Simulation summary

| formula | space group | case | experimental value | method | remark | highest phonon wavenumber at q = 0 (without LO–TO splitting) [cm⁻¹] |
|---|---|---|---|---|---|---|
| BiBr3 | - | sheet | - | GGA-PBE | without LO-TO splitting | 175 |
| IrCoCuAl | F4̄3m | - | - | PET-OMat-S (machine-learned potential) | without LO-TO splitting | 318 |
| PbGe₇ | Pmm2 | - | - | GGA-PBE | without LO-TO splitting | 261 |
| CdGeNBi | P3m1 | - | - | GGA-PBEsol | without LO-TO splitting | 579 |
| In₂GaAlO₆ | R3 | - | - | SevenNet-0 (machine-learned potential) | without LO-TO splitting | 626 |
| 1T-TiSe2 | P-3m1 | -1.6% biaxial strain in the (0001) plane | - | LDA | without LO-TO splitting | 324 |
| cubic titanium hydride | - | - | - | GGA-PBEsol | without LO-TO splitting | 1313 |
| YSc3Al2N6 | Pmm2 | - | - | PET-MAD-S 1.6+D3(BJ) (machine-learned potential) | without LO-TO splitting | 762 |
| In5As3Sb2 | I-4m2 | - | - | GGA-PBEsol | without LO-TO splitting | 209 |
| cubic perovskite strontium titanate | - | - | highest zone-centre phonon = 544 cm⁻¹ (cubic perovskite, single crystal, 300 K, infrared ellipsometry) | r2SCAN+D3(BJ) | without LO-TO splitting | 543 |
| InB₂AlP₄ | Amm2 | +1% axial strain in the [001] direction | - | GGA-PBEsol | without LO-TO splitting | 655 |
| anatase titanium dioxide | I4₁/amd | -1% axial strain in the [110] direction | unstrained TiO2 (anatase, I41/amd): highest zone-centre phonon = 639 cm⁻¹ (powder, Raman) | Buckingham (force field) | without LO-TO splitting | 836 |
| BiGaO₂Te | I4mm | - | - | LDA | without LO-TO splitting | 491 |
| Zn₆SeS₂Te₃ | P31m | +1.6% equibiaxial strain in (0001) | - | PET-OMat-S (machine-learned potential) | without LO-TO splitting | 275 |
| Cu3Au-type PdCu₃ | - | -1% equibiaxial strain in (001) | - | PET-OMat-S (machine-learned potential) | without LO-TO splitting | 238 |
| InGaPSb | P3m1 | - | - | GGA-PBE | without LO-TO splitting | 312 |
| NbSnS₄ | P6̄m2 | - | - | rVV10 | without LO-TO splitting | 354 |
| ZrTiSiGe | Pmm2 | - | - | PET-OMat-S (machine-learned potential) | without LO-TO splitting | 355 |
| IrWO5 | Amm2 | - | - | SevenNet-l3i5 (machine-learned potential) | without LO-TO splitting | 830 |
| SrAlSi | P6̄m2 | - | - | GGA-PBEsol | without LO-TO splitting | 432 |
| low quartz (silica) | - | +2.4% equibiaxial strain in (0001) | unstrained SiO2 (P3221): highest zone-centre phonon = 1157 cm⁻¹ (1.5 K, infrared reflectivity fit) | GGA-PBE | without LO-TO splitting | 1146 |
| YHfN₂ | P4/mmm | - | - | PET-OMat-S (machine-learned potential) | without LO-TO splitting | 534 |
| Sb₂Se₂Te | - | freestanding sheet, ε_biax = +1.5% in plane | - | LDA | without LO-TO splitting | 194 |
| GeTiO₃ | P4mm | - | - | GGA-PBE | without LO-TO splitting | 838 |